First-principles data

[r²SCAN] trigonal Sc2Y2La2O9 [No. 156], cell parameters taken from La2Y2Lu2O9: electron effective mass = 1.55 electron masses
[HSE06] tetragonal NaLaOS [No. 129]: computed smallest direct gap = 4.157 eV
[SevenNet-l3i5 (machine-learned potential)] GeSiO4 [Cmmm]: lowest optical phonon at the zone centre (negative if imaginary) = 189.8 cm⁻¹
[r²SCAN] tetragonal ZrRuSr2O6 [No. 123], under an applied pressure of 8 GPa: density of states within about 0.2 eV of the Fermi level = 0.186 states/eV per atom
[PBEsol] monoclinic GaScO3 [No. 12] (remark: doubtful): hole mass (harmonic mean over directions) = 1.348 m_e
[SevenNet-l3i5 (machine-learned potential)] tetragonal TaYO4 [No. 115] (remark: without LO-TO splitting): highest zone-center phonon = 653 cm⁻¹; vs experiment: TaYO4 (C2/c): highest zone-centre phonon 825 cm⁻¹ (powder, Raman at room temperature)
[MACE-MPA-0 (machine-learned potential)] cubic AlAuSc [No. 216]: formation energy = -0.59 eV per atom
[rev-vdW-DF2] orthorhombic VIn2PO8 [No. 38], under biaxial strain of +1.2% in the (001) plane: computed smallest direct gap = 2.576 eV
[PBEsol] tetragonal Zn2BaPAs [No. 99]: density of states within about 0.2 eV of the Fermi level = 0.063 states/eV per atom
[r²SCAN] monoclinic NbLi5O5 [No. 12]: volume = 9.6 Å³ per atom
[GW (G0W0@PBE)] tetragonal ZrSrO3 [No. 99], under an applied pressure of 3 GPa: computed smallest direct gap = 5.316 eV
[PBE] KScRu2O6 [Amm2]: density of states within about 0.2 eV of the Fermi level = 0.633 states/eV per atom, spin polarisation near the Fermi level = 17.73 %, largest spin moment on one atom = 0.558 μB
[PET-OMat-S+D3(BJ) (machine-learned potential)] hexagonal WSi2 [No. 181] (remark: without LO-TO splitting): highest zone-center phonon = 435 cm⁻¹; vs experiment: WSi2 (I4/mmm): highest zone-centre phonon 450 cm⁻¹ (film, Raman scattering)
[r²SCAN] cubic GaAl2K [No. 216]: volume = 21.9 Å³ per atom
[HSE06@PBE] tetragonal NbAlBa2O6 [No. 123]: computed smallest direct gap = 2.756 eV
[PBEsol+D3(BJ)] monoclinic BiSbTe3 [No. 8] (remark: doubtful): density of states within about 0.2 eV of the Fermi level = 0.053 states/eV per atom
[PBEsol] rhombohedral FeMgO2 [No. 166]: volume = 9.5 Å³ per atom
[PBEsol] Sb2Te2Se, sheet: electron affinity = 4.14 eV
[PBE] monoclinic In4GeO8 [No. 12] (remark: doubtful): hole mass (harmonic mean over directions) = 6.223 m_e
[PBE+D3(BJ)] 2H-SnS2, under biaxial strain of +1% in the (0001) plane: lattice constant a = 3.705 Å, lattice constant c = 5.745 Å, density = 4.446 g/cm³, mean distance to the nearest neighbour = 2.593 Å, shortest distance from S to its first shell of neighbours = 2.593 Å, longest distance from S to its first shell of neighbours = 2.593 Å; vs experiment: unstrained SnS2 (berndtite C6, P-3m1): a = 3.639, c = 5.868 Å; unstrained SnS2 (berndtite, P-3m1): density 4.5 g/cm³ (synthetic)
[PBE] tetragonal Ru2LaLiO6 [No. 123], under an applied pressure of 10 GPa: lattice constant a = 3.890 Å, lattice constant c = 7.597 Å, density = 6.415 g/cm³, mean distance to the nearest neighbour = 2.064 Å, shortest distance from La to its first shell of neighbours = 2.603 Å, longest distance from La to its first shell of neighbours = 2.750 Å
[PBEsol] trigonal MnLi2N2 [No. 164]: volume = 8.2 Å³ per atom
[PET-OMAD-S (machine-learned potential)] monoclinic SnSi2Ge3 [No. 9]: bulk modulus = 66 GPa
[PBEsol] rhombohedral NbZr2Hf2N5 [No. 166]: volume = 11.4 Å³ per atom